DFT results

Within EV93, In7P4As3 (space group R3m) is found to have a mh* (harmonic average over directions) of 0.139 m0.
Within DFT-r2SCAN, hexagonal C40 Si2Ti is found to have an E_form of -0.51 eV atom⁻¹. When Si2Ti (Fddd) is measured, the formation enthalpy is -42.9 kcal/mol (298 K).
Within DFT-HSE06, intermetallic BaPt2Ga2 (space group #139) (remark: doubtful: it includes the strain energy of another functional's geometry) is found to have an E_form of -0.87 eV atom⁻¹.
Within evGW0@r2SCAN, HgAl4As4Se (space group R3m) is found to have a calculated minimum direct band gap of 2.080 eV.
Within DFT-PBEsol, Nb2CSb MAX phase (space group P63/mmc) is found to have a bulk modulus K of 190 GPa.
Within DFT-r2SCAN, ordered Mg0.5Hg0.25Zn0.25Te0.25S0.75 (space group #8) is found to have a total (electronic + ionic) dielectric constant of 10.4.
O6Pb2SbY (space group #12) was studied in r2SCANh+SOC, where its V/N equals 14.2 Å³ per atom. When O6Pb2SbY (C2/c) is measured, the volume is 14.33 Å³/atom (300 K, diffraction).
Within DFT-PBEsol, Cs2Li4BiSb (space group Pmm2) is found to have an electron band mass of 0.18 m0.
Within DFT-HSE06, AsN6PZn4 (space group #8) (+1% biaxial strain in the (010) plane) is found to have a calculated minimum direct band gap of 3.801 eV.
zinc platinum oxide (Zn2PtO4) (space group #65) was studied in DFT-HSE06, where its E_form equals -1.04 eV atom⁻¹.
Within DFT-HSE06, NbRuIrCo (space group Pmmm) (+1.6% biaxial strain in the (001) plane, other dimensions held) is found to have a density of states N(E) averaged over approximately EF ± 0.2 eV of 0.482 states/eV per atom, a mean Fermi speed of 5.778 10⁵ m/s, an E_strained − E_unstrained of 14.56 meV per atom and an average in-plane stress (σxx + σyy)/2 (tensile > 0) of 10.34 GPa.
ordered Cd0.25Zn0.75S0.5Se0.5 (space group #156) was studied in DFT-PBEsol (remark: doubtful), where its total (electronic + ionic) dielectric constant equals 9.9.
intermetallic Ti3In (space group #139) (+2% uniaxial strain along [001], other dimensions held) was studied in LDA (VWN), where its density of states N(E) averaged over approximately EF ± 0.2 eV equals 1.033 states/eV per atom and its mean Fermi speed equals 2.311 10⁵ m/s.
Within DFT-HSE06, hexagonal Gd2O3 (-1.2% biaxial strain in the (10-10) plane) is found to have a magnetization M of 2.80 Bohr magnetons per atom.
WMoSSe3 (space group P3m1) was studied in rev-vdW-DF2, where its E_form equals -0.70 eV atom⁻¹.
GeO7Sc2Ti (space group #8) was studied in DFT-PBEsol, where its E_form equals -3.01 eV atom⁻¹.